rhombohedral ordered Ga$_{0.5}$Al$_{1.5}$O$_3$ in R3, no. 146
functional: DFT-HSE06
calculated band gap E$_g$: 6.7 eV
measured: Ga0.5Al1.5O3 (alloy, R-3c): band gap = 7.88 eV (film, XPS energy-loss onset)

rhombohedral Co$_2$PF in R-3m, no. 166
functional: DFT (LDA)
remark: doubtful: it includes the strain energy of another functional's geometry
heat of formation: -0.7 eV per atom

RbAu in Pm-3m, on the lattice of CsAu
functional: DFT-r2SCAN
m$_e$*: 0.29 m0

willemite-II trisilicon tetranitride, (110) biaxial strain, ε = -3%
functional: DFT-PBEsol
energy relative to the unstrained structure: 32.02 meV/atom
mean in-plane stress σ$_∥$ (positive = tensile): -18.37 GPa

WTiO4 in Cmmm, at 8 GPa
functional: SCAN
electronic density of states near the Fermi level (within about 0.2 eV): 0.540 states/eV per atom

cubic Cu$_4$NH in P-43m, no. 215
functional: PBE+D3(BJ)
remark: without LO-TO splitting
ω$_{max}$(Γ): 1381 cm⁻¹

L12 Ni$_3$Pt in Pm-3m, no. 221
functional: WC
electronic density of states near the Fermi level (within about 0.2 eV): 1.676 states/eV per atom
DOS spin polarization near E$_F$: -66.92 %
highest spin moment of any atom: 0.711 μB

monoclinic ordered GeS$_{0.5}$Se$_{1.5}$ in C2, no. 5, ε$_{biax}$ = +2.4% in the (001) plane, all other strains zero
functional: DFT-r2SCAN
energy relative to the unstrained structure: 4.659 meV/atom
mean in-plane stress σ$_∥$ (positive = tensile): 1.207 GPa